ScVSb (Cmcm) was studied in r²SCAN+rVV10, where its volume equals 21.1 Å³ per atom.

BaYb3Si5 (Cmcm) was studied in r²SCAN+rVV10, where its formation energy equals -0.62 eV per atom.

Within DFT-r2SCAN, Ca₃Ti₂Ta₂N₈ (C2/m, #12) is found to have a formation energy of -1.50 eV per atom.

An O self-interstitial in La₂YGaO₆ (Cmc2₁, #36) was studied in DFT-r2SCAN, where its binding energy of one added O atom equals -0.78 eV, its volume that one added O atom takes up equals 7.7 Å³ and its change of the cell's net moment with one O atom added equals 0.00 μB.

Within VASP (r²SCAN), InP with 2×10¹⁴ cm⁻³ Ca at +0.6% strain (remark: the next with an even envelope) is found to have a splitting to the next level of 21.4 meV.

Interstitial O in Hf₅CuSn₃ (P6₃/mcm, #193) was studied in DFT-r2SCAN, where its binding energy of one added O atom equals 3.00 eV, its volume that one added O atom takes up equals 13.2 Å³ and its change of the cell's net moment with one O atom added equals 0.00 μB.

Within r²SCAN+rVV10, Ag2BiTaO6 (R-3) is found to have a net magnetic moment of 0.00 μB per atom.

O3-NaScO₂ was studied in G₀W₀@r²SCAN, where its excess of the least direct gap over the band gap by G0W0 from r2SCAN equals 0.70 eV.

ThZrIr₂Sb₂ (R3m, #160) was studied in DFT-HSE06, where its calculated band gap equals 1.37 eV.

SrEuBr2F2 (P4mm) was studied in r²SCAN+rVV10 (remark: the magnetic order is undecided), where its net magnetic moment equals 1.17 μB per atom.

Within r²SCAN+rVV10, CsAuGa2Al4 (P4/mmm) is found to have a net magnetic moment of 0.00 μB per atom.

Cs₄LiSiO₄ (P1̄, #2) was studied in DFT-PBE, where its density equals 2.57 g/cm³, its cohesive energy equals 4.01 eV/atom and its states at Fermi level equals 0.20 per eV per atom.

a dilute solid solution of antimony in copper held at 345 °C and +0.4 GPa was studied in DFT-PBEsol (remark: positive pressure is hydrostatic tension), where its exchange barrier equals 0.454 eV.

the substitutional carbon complex occupying B(0,0), B(0,1), B(1,1), N(0,0), N(1,0) and N(1,1) in hexagonal boron nitride strained by (−1, −1)% was studied in r²SCAN Berry phase and orbital centroids, where its Stark dipole equals 14.0 D.

Within a Pourbaix diagram (r²SCAN, with tabulated energies of ions and oxides), CuAlTe₂ (I4̄2d, #122) (pH: 7) is found to have a driving force to decompose in water at pH 7 and 0 V of 0.72 eV per atom, a share of its atoms other than O and H that dissolve or leave as gas at pH 7 and 0 V of 0.0 % and a volume of the solids with oxygen that it turns into at pH 7 and 0 V, over its own of 0.4.

Within DFT-r2SCAN, RhPdAl₂ (Fm3̄m, #225) is found to have a density of 7.96 g/cm³, an energy above competing phases of 72 meV/atom, a cohesive energy of 5.16 eV/atom and a states at Fermi level of 0.52 per eV per atom.

ThSb₂ (P4/nmm, #129) was studied in DFT-PBE, where its net magnetic moment equals 0.00 μB per atom.

Si:B ([B] = 10^20.02 cm⁻³) grown at 1200 °C was studied in VASP (PBEsol with hybrid band edges), where its log10 of the holes per cm³ equals 20.02, its acceptor level equals 0.0274 eV, its log10 of the solubility per cm³ equals 19.95 and its supersaturation equals 0.0394 eV.

Within r²SCAN+rVV10, the (111) surface of RhSn (Pm-3m) is found to have a work function of 4.70 eV.

Within our DFT code (r²SCAN), 450 °C-annealed ZnTe with a MgTe content of 3% and lithium doping of 10^18.3 cm⁻³ (growth conditions: 1000 °C, anion share 0.55, 10^0 bar hydrogen) is found to have a log10 of the solubility per cm³ of 20.64 and a supersaturation of -0.779 eV.

Within HSE (25% exact exchange, 33% in cubic BN) defect energies in mass action, 575 °C-annealed BAs with a BP content of 10% and beryllium doping of 10^18.75 cm⁻³ (growth conditions: 900 °C, anion share 0.25, 10^−3 bar hydrogen) (remark: an upper limit) is found to have a log10 of the compensating charge per cm³ of 12.

fluorite-type CuAl₂ (Fm3̄m, #225) was studied in DFT-r2SCAN, where its net magnetic moment equals 0.00 μB per atom.

Within DFT-r2SCAN, wurtzite CuI (P63mc) is found to have a density of 5.79 g/cm³, an energy above competing phases of 24 meV/atom and a cohesive energy of 2.77 eV/atom. Experimentally, CuI (F-43m) has a cohesive energy of 123 kcal/mol (four-coordinate structure). Experimentally, CuI (marshite, sphalerite type, F-43m) has a density of 5.71 g/cm³ (299 K, X-ray diffraction).

Within DFT-r2SCAN, Ru2AuAl3 (P-3m1) is found to have a volume of 13.8 Å³ per atom.